[PBE] Ga2PBr (space group P4/mmm): V/N = 21.5 Å³/atom
[RPBE] Mn2Fe2PtNi5 (space group P4mm, No. 99), +0.5% strain applied along the [001] axis: computed energy gap = 0.00 eV
[MACE-MPA-0 (machine-learned potential)] ZnCr2O4 (space group Fd-3m), +2.4% biaxial strain in the (001) plane (remark: not the ground state; without LO-TO splitting): highest phonon wavenumber at q = 0 (without LO–TO splitting) = 589 cm⁻¹; vs experiment: unstrained ZnCr2O4 (cubic spinel, Fd-3m): highest zone-centre phonon = 688 cm⁻¹ (single crystal, 300 K, Raman scattering)
[r2SCANh] Ca2Ti2MnO8 (space group C2/m, No. 12), (001) plane strained biaxially by +2%: total magnetic moment per atom = 0.23 μB/atom
[r²SCAN] ordered In0.6Ga0.4As (space group R3m, No. 160), (11-20) plane strained biaxially by +1.6%: V/N = 26.8 Å³/atom
[r²SCAN] CuAu-ordered InGaSb2 (space group P-4m2), +5.4% shear strain between [100] and [001]: lowest ω_opt(Γ) (< 0 if imaginary) = 47.28 cm⁻¹
[PBEsol] Pb4Zr2Sb2O13 (space group Imm2, No. 44), -2.4% strain applied along the [100] axis (remark: doubtful): harmonic mean of the directional hole effective masses = 0.894 m₀
[PBE] Mg3CdZn2O6 (space group Cm, No. 8) (remark: doubtful): harmonic mean of the directional hole effective masses = 0.988 m₀
[GFN1-xTB (tight binding)] ordered AlP0.75Sb0.25 (space group Amm2, No. 38): bulk modulus K = 72 GPa
[MACE-MPA-0 (machine-learned potential)] SnSi5C6 (space group P3m1, No. 156), -1% strain applied along the [1-100] axis: V/N = 11.4 Å³/atom
[PBE] MgZn6O7 (space group Cm, No. 8), (001) plane strained biaxially by +1%: distance from O to its farthest first-shell neighbor = 2.016 Å, strain component in the direction normal to (001) = -1.268 %
[PBE] B2NP (space group P3m1): C13 = 55.85 GPa, C33 = 642.1 GPa, C44 = 166.1 GPa, ν_H = 0.165, empirically estimated Vickers hardness = 27.80 GPa, aggregate compressional wave velocity V_P = 12.13 km s⁻¹
[SevenNet-l3i5 (machine-learned potential)] LaMn3Si2 (space group P6/mmm, No. 191): lowest ω_opt(Γ) (< 0 if imaginary) = 65.18 cm⁻¹
[PBE+D3(BJ)] Hf3Zr2S10 (space group P-3m1): lowest ω_opt(Γ) (< 0 if imaginary) = 16.09 cm⁻¹
[PBE0@PBE] CdZn2O3 (space group Cm, No. 8), +2.25% [100]/[010] shear strain: computed lowest direct bandgap = 2.514 eV
[MACE-MPA-0 (machine-learned potential)] Mg2ZrO4 (space group Imma, No. 74): E_f = -3.07 eV atom⁻¹